{"compound": "3C-carborundum", "method": "PET-OMAD-S (machine-learned potential)", "V/N [Å3/atom]": 10.3, "expt.": "volume = 10.35 Å³/atom (diffraction)"}